Computed values

Compound	Symmetry	System	Method	Remark	Result	expt.
InBN2	P-4m2, tetragonal	-	DFT-r2SCAN	doubtful: the cell and its end members may not have kept one structure	energy of mixing from BN and InN in the F-43m structure 639.0 meV/atom	-
LiYSe2	P3m1	-	DFT-HSE06	-	mean electron mass 0.77 electron masses	-
RbKNaP	P63mc	-	PET-OMat-S (machine-learned potential)	-	lowest optical phonon at the zone centre (negative if imaginary) 51.69 cm⁻¹	-
Ir2CoAl3	P4/mmm	-	MS0	-	energy of formation -0.9 eV per atom	-
ZnSiN2	R-3m	+1% uniaxial strain along [11-20], other dimensions held	DSH	-	calculated band gap 3.9 eV	-
α-tellurium(IV) oxide	P4_12_12, tetragonal	+1.2% uniaxial strain along [100]	DFT-r2SCAN	-	lowest optical phonon at the zone centre (negative if imaginary) 57.68 cm⁻¹; mean electronic relative permittivity 5.005; long-wavelength refractive index (mean over directions) 2.237	unstrained TeO2 (P41212): refractive index 2.26 (at 633 nm); unstrained TeO2 (alpha, tetragonal paratellurite, P41212): electronic permittivity 5.38 (single crystal, along c, 300 K, FT-IR reflectance)
Ta2Nb2Mo3Pt	Pmmm	-	DFT-PBEsol	-	energy of formation -0.3 eV per atom	-
CaRuCuSi2	I-4m2	-	SCAN	-	density of states within about 0.2 eV of the Fermi level 0.512 states/eV per atom	-